compound; space group; system; theory; remark; result; experiment
Cr3In2; R-3m; -; PBE; -; volume per atom 16.4 Å³ per atom; -
brookite TiO2; Pbca; -4.5% biaxial strain in the (001) plane; PBE; -; volume per atom 10.5 Å³ per atom; unstrained TiO2 (Pbca): volume = 10.72 Å³/atom (diffraction)
TaInSe2; P-6m2; -; PBEsol; doubtful; "Drude plasma energy ħω_p along the c axis 2.915 eV; c-axis resistivity–mean free path product 32.42 10⁻¹⁶ Ω m²"; -
Fe2IrGa; Fm-3m; -; PBEsol; -; volume per atom 12.6 Å³ per atom; -
CsCl-type RuSi; Pm-3m; -; LDA; -; "crystal density 8.856 g/cm³; mean nearest-neighbour (NN) spacing 2.506 Å; cell length a 2.893 Å; smallest separation between any ruthenium atom and another atom 2.506 Å"; density = 8.5 g/cm³ (β, B2), a = 2.9 Å (α, CsCl type)
Hf2ZrSe6; Immm; -; PBEsol; -; formation energy per atom -0.99 eV per atom; -
monoclinic AlNbO4; -; -4.5% biaxial strain in the (001) plane, other dimensions held; HSEsol; -; calculated Eg 5.18 eV; -
La2AgCuGe4; P-4m2; -; PBEsol; -; volume per atom 22.2 Å³ per atom; -